Calculated properties

Crystal  Space group  System  measured  Functional  Remark  Result
CdZr2Sc2  #139  -  -  TM  -  mean density of states in a window of roughly ±0.2 eV centred on EF 1.038 states/eV per atom
lead(II) telluride  #194  -  PbTe (Fm-3m): volume = 33.36 Å³/atom (120 K, diffraction)  MS2  -  cell volume per atom 34.0 Å³ per atom
Cd2SrRb2S4  #12  +1% biaxial strain in the (001) plane  -  PBEsol  -  total (electronic + ionic) dielectric constant 11.0
ZnCuYLa  #216  on the lattice of LaYAgZn  -  mBEEF  -  calculated bandgap energy 0.00 eV
dimanganese antimonide  #129  -  saturation moment per atom = 0.627 μB (0 K, absolute saturation)  HSE06  not the ground state  net spin moment 2.96 μB/atom
Mg2LaZn2  I4/mmm  -  -  r2SCAN  -  cell volume per atom 23.0 Å³ per atom
zinc silicate-III  #62  +1% biaxial strain in the (010) plane  unstrained Zn2SiO4 (willemite, R-3): refractive index = 1.691 (at 589 nm)  r2SCAN  -  lowest optical-branch frequency at the BZ center (negative for an imaginary mode) 68.50 cm^-1; mean high-frequency relative permittivity 2.987; zero-frequency electronic refractive index (directional average) 1.728
Au4Si  #121  -  -  PET-OMat-S (machine-learned potential)  -  cell volume per atom 18.5 Å³ per atom
Ge3Si  #160  -  -  SCAN+rVV10  -  cell volume per atom 21.7 Å³ per atom
HgNaCsS2  #119  -  -  vdW-DF-C09  -  lowest optical-branch frequency at the BZ center (negative for an imaginary mode) 53.63 cm^-1
HgAcO6I  #149  +3% biaxial strain in the (10-10) plane, other dimensions held  -  r2SCAN  -  calculated bandgap energy 1.82 eV
GeSi5  I-4m2  -  -  PBEsol  -  lowest optical-branch frequency at the BZ center (negative for an imaginary mode) 107.3 cm^-1; average lattice thermal conductivity at 300 K 54.31 W/(m K); lattice thermal conductivity κ⊥ (normal to c) at 300 K 58.63 W/(m K); κl,avg (300 K, no isotope scattering) 59.35 W/(m K)
AlSnS2  I4/mcm  -  -  PBEsol  -  cell volume per atom 23.0 Å³ per atom
W2NbS4Te2  #8  at 1.5 GPa  -  HISS  -  mean density of states in a window of roughly ±0.2 eV centred on EF 0.252 states/eV per atom
NO2  P-1  at 4 GPa  NO2 (P21/c) at ambient pressure: volume = 13.54 Å³/atom (228 K, diffraction)  LDA  -  cell volume per atom 9.7 Å³ per atom
Zn5S2Se2Te  #160  -  -  MACE-MPA-0 (machine-learned potential)  -  cell volume per atom 23.4 Å³ per atom
GaZnScHf  #119  on the lattice of HfTiZnGa  -  r2SCAN  -  mean density of states in a window of roughly ±0.2 eV centred on EF 0.640 states/eV per atom; Fermi-surface average of vF 3.643 10⁵ m/s
SnZn4SiO8  #216  -  -  rigid-ion Morse (force field)  -  cell volume per atom 10.5 Å³ per atom
InAg2Ta  #10  -  -  vdW-DF  -  mean density of states in a window of roughly ±0.2 eV centred on EF 0.604 states/eV per atom; Fermi-surface average of vF 3.603 10⁵ m/s
Sn8Co3Fe  #89  -  -  PBEsol  -  polycrystalline longitudinal elastic wave velocity vl 4.756 km/s; transverse elastic wave velocity in the polycrystal 2.677 km/s; θD from elastic constants 340.1 K
SnZnCdO4  #74  -  -  PBEsol  -  calculated bandgap energy 0.47 eV
ZnGePAs  #9  -  -  MS-PBEl  -  calculated bandgap energy 1.04 eV
Na4Au2PBi  #38  -  -  PET-OMat-S (machine-learned potential)  -  cell volume per atom 24.9 Å³ per atom
AlKC2O6  #148  -  -  PET-OMat-S (machine-learned potential)  -  second-order elastic constant C44 21.57 GPa; νH 0.245; polycrystalline longitudinal elastic wave velocity vl 6.531 km/s; transverse elastic wave velocity in the polycrystal 3.796 km/s; θD from elastic constants 549.6 K
Sr2HgO2Br2  C2/m  -  -  r2SCAN  -  total (electronic + ionic) dielectric constant 10.4
ZnC4H4O4  C2  -  -  r2SCAN  -  a-axis lattice constant 7.523 angstrom; c 6.240 angstrom; calculated density 2.207 g cm⁻³; mean nearest-neighbour (NN) spacing 1.237 angstrom; β angle of the conventional unit cell 108.3 degrees
C49 zirconium disilicide  -  at 9 GPa  -  r2SCAN  -  longest Si–X distance (X = first-shell neighbor) 2.910 angstrom; volume change -6.081 %
Sc4Ga2N  I4/mmm  on the lattice of Y4Ga2N  -  LDA  -  calculated bandgap energy 0.00 eV
Ag2Ga2TeS3  C2  -  -  PBEsol  -  enthalpy of formation -0.43 eV/atom
SnZrSe4  #12  -  -  r²SCAN+rVV10  doubtful  lowest optical-branch frequency at the BZ center (negative for an imaginary mode) 34.56 cm^-1
Al2MgBa2O6  #166  -  -  LMBJ  -  calculated bandgap energy 4.65 eV
antimony(III) oxide  #14  -  Sb2O3 (phase not stated): band gap = 4.2 eV  HSE06  -  calculated bandgap energy 3.32 eV